Calculated properties

r2SCAN predicts that GaPOSe3 (P1, triclinic) has a mean electronic relative permittivity of 5.285 and a long-wavelength refractive index (mean over directions) of 2.299.
r2SCAN predicts that MgVO3 (Cmcm) (-3% uniaxial strain along [001]) has a volume of 13.6 Å³ per atom. Experimentally, unstrained MgVO3 (Cmmm) has a volume of 13.88 Å³/atom (diffraction).
HSE06 gives GeS2 (P2_1, monoclinic) a formation energy of -0.27 eV per atom. As measured, GeS2 (phase not stated) has a formation enthalpy of -125.4 kJ/mol (298 K).
HSE06 gives ordered Ta0.5Nb0.5W2 (Cmm2, orthorhombic) a density of states within about 0.2 eV of the Fermi level of 0.439 states/eV per atom.
r2SCAN gives CaZrF6 (R-3) (on the lattice of CaTiF6) a static dielectric constant of 5.8.
AM05 gives Sn2AgMgSr (I-4m2, tetragonal) (+1.5% uniaxial strain parallel to [001]) a volume of 26.1 Å³ per atom.
r2SCAN+SOC predicts that La2Ge2Se (R-3m, rhombohedral) has a formation energy of -1.38 eV per atom.
r2SCAN gives AlZnSrBa (R3m, rhombohedral) a phonon-limited resistivity at 300 K of 99.0 μΩ cm.
r2SCAN predicts that ilmenite-type ZnTiO3 (R-3) (+2.25% uniaxial strain along [0001]) (remark: without LO-TO splitting) has a highest zone-center phonon of 702 cm⁻¹.
HISS predicts that VCo3 (Pm-3m) has a calculated band gap of 0.00 eV.
LDA gives ZnMg3S2Se2 (R3m, rhombohedral) a calculated band gap of 2.05 eV.
r2SCAN+D3(BJ)-ATM predicts that Ca2SnSe2S (Imm2) has a mean electronic relative permittivity of 8.930 and a long-wavelength refractive index (mean over directions) of 2.988.